compound & symmetry & experiment & theory & volume [Å³/atom] \\
\hline
orthorhombic Ga3N4Sb & Amm2 & - & MACE-MPA-0 (machine-learned potential) & 13.7 \\
3C-CSi & - & volume 10.35 Å³/atom (diffraction) & PBE+D3(BJ) & 10.4 \\